Simulation summary

wurtzite MgTe (P6$_3$mc, No. 186) (under 3 GPa pressure) was studied in GGA-PBE, where its total (electronic + ionic) dielectric constant equals 7.6. Experimentally, MgTe (β, wurtzite, P63mc) at ambient pressure has a static permittivity of 6.1.
orthorhombic Ni$_2$Fe (Cmmm, No. 65) (+1.5% (100) biaxial strain) was studied in RPBE, where its net magnetic moment μ equals 1.37 Bohr magnetons per atom. In the lab, unstrained Ni2Fe (alloy, Fm-3m) shows a saturation moment per atom of 1.444 μB (2 K, SQUID).
rorisite (CaFCl) (P4/nmm, No. 129) was studied in r²SCAN, where its mass per unit volume equals 3.050 g/cm³, its ⟨d$_{NN}$⟩ equals 2.553 Å, its a equals 3.878 Å, its unit-cell parameter c equals 6.846 Å and its average Ca-site bond length (4 nearest neighbors) equals 2.353 Å. Experimentally, it has a = 3.9 Å (PbFCl type).
trigonal MoWSe$_3$Te (P3m1, No. 156) (-2.25% uniaxial strain parallel to [1-100]) was studied in LDA, where its average volume per atom equals 20.1 Å^3/atom.
Within PBE+D3(BJ), rhombohedral ScCl$_3$ (R-3, No. 148) (+3% (0001) biaxial strain) is found to have an out-of-plane strain ε$_⊥$ for the (0001) orientation of -0.904 %.
orthorhombic Ni$_2$CoFeB$_2$ (Fmm2, No. 42) (+2.4% uniaxial strain parallel to [010]) was studied in RPBE, where its net magnetic moment μ equals 0.56 Bohr magnetons per atom.
Within PET-OMat-S (machine-learned potential), orthorhombic ZrPbO$_3$ (Amm2, No. 38) (+1.5% uniaxial strain parallel to [010]) is found to have an average volume per atom of 15.1 Å^3/atom. Experimentally, unstrained ZrPbO3 (Amm2) has a volume of 14.36 Å³/atom (diffraction).
Within PET-MAD-S 1.6 (machine-learned potential), tetragonal NbTiN$_2$ (P4/mmm, No. 123) (+1% uniaxial strain parallel to [110]) is found to have an energy relative to the unstrained structure of 1.529 meV atom⁻¹ and a uniaxial tensile stress (negative in compression) of 4.761 GPa.
tetragonal HfGe$_5$N$_8$ (I-4, No. 82) was studied in GGA-PBE, where its formation energy per atom equals -0.13 eV atom⁻¹.
SiS2-type BeCl$_2$ was studied in HSE06@PBE, where its computed energy gap equals 7.86 eV.
trigonal In$_4$Se$_3$S (P3m1, No. 156) was studied in PBE+rVV10L, where its conduction-band effective mass equals 0.08 mₑ.
Within GGA-PBEsol, SiGe (Pm) (-3% uniaxial strain along [001], other dimensions held) is found to have an energy relative to the unstrained structure of 10.19 meV atom⁻¹ and a uniaxial tensile stress (negative in compression) of -5.112 GPa.
Within PET-MAD-S 1.6 (machine-learned potential), monoclinic GaInN$_2$ (Cm, No. 8) (-3% uniaxial strain parallel to [001]) is found to have an energy relative to the unstrained structure of 7.637 meV atom⁻¹ and a uniaxial tensile stress (negative in compression) of -6.088 GPa.
Within PW91, ε-TaN (P-62m, No. 189) is found to have a density of states within about 0.2 eV of the Fermi energy of 0.100 states/eV per atom.
Within PBE+D3(BJ), trigonal ZrSSe (P-3m1, No. 164) (remark: doubtful) is found to have a mean clamped-ion dielectric constant of 12.79.
Within PET-OMat-S (machine-learned potential), kyawthuite (BiSbO4) (C2/c) (+1% biaxial strain in the (001) plane) is found to have an average volume per atom of 13.9 Å^3/atom. Measurements on unstrained BiSbO4 (C2/c) find a volume of 12.86 Å³/atom (293 K, diffraction).